Simulation summary

Formula; Space group; System; measured; Method; Mean atomic volume [Å3/atom]
MgGaPO; #29; -; -; MACE-MPA-0 (machine-learned potential); 16.2
PdIn2; Fm-3m; -; -; DFT (LDA); 20.7
Ir4N; Pm-3m; -; -; mBEEF; 12.8
Mg₂CdZnS₄ (magnesium cadmium zinc sulfide); #8; -; -; vdW-DF-C09; 22.7
Zn3CdGa2P2N8; P1; -; -; HISS; 10.8
TaPt₅ intermetallic; #65; at a pressure of 4 GPa; -; DFT (PBEsol); 15.1
YZn₅ intermetallic; #191; -; volume 17.00 Å³/atom (diffraction); r²SCAN+SOC; 16.5
HgZn₃S₄ (mercury zinc sulfide); #8; at a pressure of 1.5 GPa; -; hybrid DFT (HSE06); 20.9
LiRh2NiC; P4/mmm; -; -; DFT (PBEsol); 11.7
ZrMoRu intermetallic; #107; -; -; DFT (PBEsol); 16.5
Al₆P₂As₃Sb; #115; -; -; HISS; 22.8
Sr₄CdPbP₂As₂; #6; -; -; MACE-MPA-0 (machine-learned potential); 30.6